- half-Heusler ScNiSb (F-43m): PBE unit-cell edge length a 6.116 Å; vs experimental value: a = 6.076 Å (half-Heusler, MgAgAs type, 300 K, powder X-ray diffraction)